How well do first-principles methods describe C6H7ClO3 (Pnma)?

Volume: calculated: r²SCAN+rVV10 9.95 Å³/atom | experiment: 10.50 Å³/atom (213 K, diffraction)